Simulation summary

strontium sulfite [No. 11] was studied in DFT (LDA), where its volume equals 13.1 Å3/atom.
Within DFT-PBEsol, C15 MgCu<sub>2</sub> (remark: without LO-TO splitting) is found to have a highest Γ-point phonon frequency of 314 1/cm.
CdAl<sub>4</sub>As<sub>4</sub>S [No. 160] was studied in DFT-PBEsol, where its volume equals 23.2 Å3/atom.
Within CHGNet 0.3.0+D3(BJ) (machine-learned potential), GeC<sub>3</sub>O<sub>8</sub> [No. 5] (uniaxial [100] strain of +1%) is found to have a volume of 9.0 Å3/atom.
Pb<sub>2</sub>HfTiO<sub>6</sub> [No. 107] (under 5 GPa pressure) was studied in HSE03, where its calculated lowest direct band-gap energy E<sub>dir</sub> equals 3.546 eV.
Within DFT-r2SCAN, CoSeO3F [P21/c] is found to have a total magnetic moment per atom of 0.00 μB per atom.
Within DFT-r2SCAN, GeC [Cm] (on the lattice of SiC) is found to have a calculated band gap E<sub>g</sub> of 0.00 eV.
AuGaOS [P3m1] was studied in SevenNet-l3i5 (machine-learned potential), where its volume equals 16.8 Å3/atom.
ordered SnS<sub>1.75</sub>Se<sub>0.25</sub> [No. 156] (biaxial ε<sub>∥</sub> = -1.2%, (0001) plane) was studied in PBE+D3(BJ), where its strain-induced change in total energy equals 3.104 meV/atom and its mean in-plane normal stress in the tension-positive convention equals -1.805 GPa.
YSc<sub>2</sub>AlN<sub>4</sub> [No. 123] was studied in DFT-PBE, where its density equals 4.592 g/cc, its mean nearest-neighbour (NN) spacing equals 2.102 Å, its unit-cell parameter a equals 3.263 Å, its unit-cell edge length c equals 8.893 Å and its mean distance between the aluminum site and the 6 closest atoms equals 2.207 Å.
Within DFT-PBE, Hf<sub>2</sub>TiTaSi<sub>4</sub> [No. 25] is found to have a DOS within ~0.2 eV of E<sub>F</sub> of 0.574 states/eV per atom.
Within DFT-PBEsol, W<sub>2</sub>RhCo<sub>5</sub> [No. 38] is found to have a volume of 11.7 Å3/atom.
Within GFN1-xTB (tight binding), RuCo<sub>2</sub>NiSi<sub>8</sub> [No. 10] (biaxial ε<sub>∥</sub> = -1%, (001) plane) is found to have a strain-induced change in total energy of 1.273 meV/atom and a mean in-plane normal stress in the tension-positive convention of -1.179 GPa.
Within vdW-DF-cx, aluminum telluride [No. 9] is found to have a volume of 32.2 Å3/atom.
PbSiGe2 [R3m] (+2.4% uniaxial strain along [0001]) was studied in DFT-PBE, where its calculated band gap E<sub>g</sub> equals 0.00 eV.
Within SevenNet-0 (machine-learned potential), GdCu<sub>5</sub> [No. 191] (uniaxial [11-20] strain of +1%) is found to have a volume of 15.2 Å3/atom. Experiment gives unstrained GdCu5 (P6/mmm) a volume of 14.93 Å³/atom (diffraction).
Within DFT (LDA), PtIn<sub>2</sub> [No. 225] (under 1 GPa pressure) is found to have a DOS within ~0.2 eV of E<sub>F</sub> of 0.379 states/eV per atom and a mean Fermi velocity ⟨v<sub>F</sub>⟩ of 11.36 10⁵ m/s.
A sheet of GaTe (on the lattice of GaSe) was studied in DFT-PBEsol, where its electron affinity (EA) equals 3.66 eV.
PtPdSi<sub>2</sub> [No. 11] (biaxial ε<sub>∥</sub> = -1%, (010) plane) was studied in DFT-PBEsol (remark: without LO-TO splitting), where its highest Γ-point phonon frequency equals 396 1/cm.
Within DFT-HSE06, CoCdCr4O8 [F-43m] (remark: not the ground state) is found to have a calculated band gap E<sub>g</sub> of 4.00 eV.
Within DFT-r2SCAN, SnSi3Ge4 [Cm] (Cm order with 46% unlike pairs) is found to have a density of 4.463 g/cc, a mean nearest-neighbour (NN) spacing of 2.426 Å, a unit-cell parameter a of 13.23 Å, a b-axis lattice constant of 8.001 Å, a unit-cell edge length c of 9.577 Å and a conventional unit cell angle β of 133.6 °.
Pb2SnTiO6 [Fm-3m] was studied in DFT-PBE, where its harmonic average of the effective mass of holes over crystal directions equals 0.541 m₀, its G<sub>VRH</sub> equals 61.05 GPa and its Young's modulus (Voigt–Reuss–Hill average) equals 161.5 GPa.
BiAuH<sub>2</sub>F<sub>2</sub> [No. 160] was studied in SevenNet-0+D3(BJ) (machine-learned potential), where its C11 equals 19.33 GPa, its C12 equals 70.31 GPa, its C13 equals 3.07 GPa, its C33 equals 31.28 GPa and its C44 equals -0.26 GPa.
Within PBE+D3(BJ), ordered GaSe<sub>0.5</sub>S<sub>0.5</sub> [No. 156] (uniaxial [11-20] strain of -1%) is found to have a harmonic average of the effective mass of holes over crystal directions of 0.305 m₀, a strain-induced change in total energy of 0.779 meV/atom and a uniaxial tensile stress (negative in compression) of -0.956 GPa.
ScGaN2 [P3m1] was studied in DFT-PBE, where its unit-cell parameter a equals 3.391 Å, its unit-cell edge length c equals 5.313 Å, its density equals 4.479 g/cc and its mean nearest-neighbour (NN) spacing equals 2.007 Å.
zinc thiogallate [No. 39] was studied in PET-MAD-S 1.6 (machine-learned potential), where its volume equals 21.0 Å3/atom.
Within LAK, ordered Sc<sub>0.5</sub>Al<sub>0.5</sub>N [No. 8] (uniaxial [001] strain of +1.5%) is found to have a calculated band gap E<sub>g</sub> of 3.56 eV.
Within DFT-PBE, bismuth monotelluride [No. 225] (biaxial ε<sub>∥</sub> = +1%, (110) plane) is found to have a volume of 34.6 Å3/atom. As measured, unstrained BiTe (Fm-3m) has a volume of 33.85 Å³/atom (diffraction).
Within DFT-PBEsol, Si<sub>2</sub>GeO<sub>6</sub> [No. 5] (biaxial ε<sub>∥</sub> = +0.8%, (001) plane) is found to have a strain-induced change in total energy of 0.217 meV/atom and a mean in-plane normal stress in the tension-positive convention of 0.595 GPa.
Within DFT-r2SCAN, a 2D form of tin diselenide (biaxially strained in plane by +3%) is found to have an electron band mass of 0.35 m₀.
LaYSc<sub>2</sub>O<sub>6</sub> [No. 164] (biaxial ε<sub>∥</sub> = -1.5%, (0001) plane) was studied in DFT-PBE, where its volume equals 14.2 Å3/atom.
Within AM05, WAl<sub>2</sub> [No. 225] is found to have a formation energy from the elements of 0.82 eV/atom.